Computed values

Formula; Symmetry; observed; Theory; V/N [Å^3/atom]
Sc4TaC4; C2/m; -; GGA-PBEsol; 13
high-pressure clinoenstatite (MgSiO3); C2/c; MgSiO3 (Pbca): volume = 10.41 Å³/atom (diffraction); HSE; 10
Hf5TaPt6In4Sb2; C2; -; r²SCAN; 21
AgBe4VO7; P63mc; -; r²SCAN; 8